| crystal | functional | maximum zone-center phonon frequency without the nonanalytic correction [cm^-1] | fraction of the total IR intensity in the strongest line [%] | integrated intensity of the strongest infrared band [km/mol per formula unit] | ΣI_IR/V (all modes) [km/mol per Å³] | frequency of the most intense IR-active mode [cm^-1] | experiment |
|---|---|---|---|---|---|---|---|
| cuprite cuprous oxide | r2SCAN+U | 643 | 98 | 579 | 15.27 | 643 | highest zone-centre phonon = 605 cm⁻¹ (cuprite, single crystal, infrared reflectance with Kramers-Kronig transformation) |